Experiment gives CoGa (Pm-3m) at ambient pressure a volume of 11.92 Å³/atom (diffraction).
Q: What does r2SCAN give for B2 CoGa in Pm-3m (at 3 GPa)?
A: The volume is 11.3 Å3/atom.

Q: What does HSE06+D3(BJ) give for trigonal TiAs₂O₆Br₂ in No. 147?
A: The formation energy is -1.52 eV per atom.

As measured, unstrained ZnS (phase not stated) has a thermal conductivity of 27.2 W/(m K) (293 K). As measured, unstrained ZnS (wurtzite, P63mc) has a thermal conductivity of 27 W/(m K) (in the basal plane). As measured, unstrained ZnS (zincblende, F-43m) has a thermal conductivity of 26.4 W/(m K) (273 K, natural mineral).
Q: What does PBEsol give for 2H-ZnS (shear strain of +6.75% between the [0001] and [112̄0] directions)?
A: The frequency of the lowest Γ-point optical mode (negative values denote imaginary frequencies) is 68.84 cm⁻¹, the lattice thermal conductivity (κxx + κyy + κzz)/3 at 300 K is 35.81 W/mK, the 300 K lattice thermal conductivity (LTC) transverse to the c axis is 35.94 W/mK, the c-axis component of the lattice thermal conductivity tensor at 300 K is 35.53 W/mK and the average lattice thermal conductivity of the isotopically pure crystal at 300 K is 39.96 W/mK.

Task: estimate the PET-OMat-S (machine-learned potential) result for orthorhombic TaWRe₂P₄ in No. 42.
Answer: frequency of the lowest Γ-point optical mode (negative values denote imaginary frequencies) 71.32 cm⁻¹

Q: What does PBEsol give for monoclinic Cs₂HfCl₄Br₂ in No. 12 (+3% (100) biaxial strain, out-of-plane dimension fixed)?
A: The frequency of the lowest Γ-point optical mode (negative values denote imaginary frequencies) is 28.54 cm⁻¹, the ⟨ε∞⟩ is 3.074 and the polarization-averaged long-wavelength refractive index is 1.753.

Task: estimate the HSE06 result for tetragonal Pt₂B in No. 123.
Answer: calculated VBM–CBM gap 0.00 eV

Task: estimate the PBEsol result for Fe2CoZn in P4mm (remark: without LO-TO splitting).
Answer: highest phonon wavenumber at q = 0 (without LO–TO splitting) 293 cm⁻¹

Task: estimate the PET-MAD-S 1.6 (machine-learned potential) result for tetragonal BaSc₂As₂ in No. 139.
Answer: formation energy -1.24 eV per atom

Task: estimate the HSE12 result for TaCu3 in Pm-3m (on the lattice of TaCo3).
Answer: density of states within about 0.2 eV of the Fermi energy 0.628 states/eV per atom and Fermi velocity averaged over the Fermi surface 3.461 10⁵ m/s

Task: estimate the MACE-MPA-0 (machine-learned potential) result for CaHf2Ir2 in I4/mmm.
Answer: Hill shear modulus 28.78 GPa, Young's modulus E in the Hill approximation 79.43 GPa, elastic stiffness coefficient c11 157.4 GPa, elastic stiffness coefficient c12 89.66 GPa, elastic stiffness coefficient c13 89.07 GPa and elastic stiffness coefficient c33 143.3 GPa

Q: What does LAK give for monoclinic CsRbO₂Cl in No. 8?
A: The density of states within about 0.2 eV of the Fermi energy is 1.775 states/eV per atom.

Q: What does LDA give for tetragonal Hg₂SnSiBi₄ in No. 82?
A: The density of states within about 0.2 eV of the Fermi energy is 0.179 states/eV per atom.